First-principles data

| Crystal | Symmetry | Case | Theory | Remark | Result | measured |
|---|---|---|---|---|---|---|
| Ti2NbMoN2 | Imm2 | - | HSE06 | - | formation energy -1.0 eV per atom | - |
| Sr6Te5Se | C2/m | - | PET-OMAD-S (machine-learned potential) | - | formation energy -1.8 eV per atom | - |
| Ge2SnTe2S2 | Cm | - | LDA | - | density of states within about 0.4 eV of the Fermi level 0.374 states/eV per atom | - |
| AlAuSe2 | P42/m | - | r2SCAN | doubtful: two programs disagree under PBEsol | mean distance from the Au site to its 2 nearest neighbours 2.435 Å | - |
| SnAg | Amm2 | - | LDA | doubtful: it includes the strain energy of another functional's geometry | formation energy 0.1 eV per atom | - |
| GaAuTe2 | I-42d | at the lattice parameters of AuAlTe2 | PBEsol | - | lowest optical phonon at the zone centre (negative if imaginary) 24.21 cm⁻¹ | - |
| ordered Zr0.25Hf0.75C | Pmmm | at the lattice parameters of ZrNb3C4 | PBEsol | - | electron-phonon coupling constant λ 0.146; electrons' mean free path at 300 K 30.93 nm | - |
| GaY2Si2 | C2/m | - | r2SCAN | - | density of states within about 0.4 eV of the Fermi level 0.425 states/eV per atom; highest zone-centre vibration of the computed cell 380.9 cm⁻¹ | - |
| CuAgInPd | P4mm | - | r2SCAN | - | resistivity times mean free path, ρλ (in the basal plane) 8.650 10⁻¹⁶ Ω m²; resistivity times mean free path, ρλ (along c) 10.69 10⁻¹⁶ Ω m² | - |
| Li3Au3HF5 | Cm | - | HSE06 | - | density 7.925 g/cm³; mean distance to the nearest neighbour 1.885 Å; lattice constant a 5.239 Å; lattice constant b 9.063 Å; lattice constant c 6.479 Å; β of the conventional cell 105.4 ° | - |
| NbTi2ZrGe2 | P4mm | - | PET-OMat-S (machine-learned potential) | - | formation energy -0.6 eV per atom | - |
| MgPd2O3 | Immm | - | WC | - | density of states within about 0.4 eV of the Fermi level 0.483 states/eV per atom | - |
| PdBaSe2O6 | C2/c | - | HSE06 | - | calculated band gap 3.4 eV | band gap = 2.15 eV (powder, diffuse reflectance absorption edge) |
| AgTlTe | P-6m2 | - | r2SCAN | - | formation energy -0.2 eV per atom | AgTlTe (Pnma): formation enthalpy = -63.6 kJ/mol, or -0.22 eV/atom (298 K, EMF) |
| Rb4H2ClBr | P2/m | under 6 GPa | r2SCAN | without LO-TO splitting | highest zone-center phonon frequency 849 cm⁻¹ | - |
| InGaAlN3 | Cm | - | PBEsol | - | shear modulus (Hill average) 88.08 GPa; Young's modulus (Hill average) 225.8 GPa; Poisson's ratio (Hill average) 0.282; Vickers hardness (empirical estimate) 13.30 GPa; longitudinal speed of sound in a polycrystal 7.116 km/s | - |
| Pb2Ru | I4/mcm | under 4.5 GPa | HSE06 | - | volume 21 Å³ per atom | - |
| Au5V3 | Amm2 | - | PET-OMat-S (machine-learned potential) | without LO-TO splitting | highest zone-center phonon frequency 203 cm⁻¹ | - |
| AlTa5 | Cmmm | - | PBEsol | - | lowest optical phonon at the zone centre (negative if imaginary) 66.88 cm⁻¹ | - |
| Ga2Pb3O6 | I4/mmm | - | GW (G0W0 from r2SCAN) | - | calculated band gap 2.2 eV | - |
| Ta4CN3 | P2/m | - | BLYP | - | formation energy -1.1 eV per atom | - |
| Bi3Ba2 | Immm | (001) plane strained biaxially by +2% | PBEsol | without LO-TO splitting | highest zone-center phonon frequency 103 cm⁻¹ | - |
| ordered Ta0.5Nb0.5As0.5P0.5 | Pmm2 | - | HSE12s | - | volume 16 Å³ per atom | - |
| ZnHg2SeTe2 | Imm2 | under 3 GPa | PET-OMat-S (machine-learned potential) | - | volume 30 Å³ per atom | - |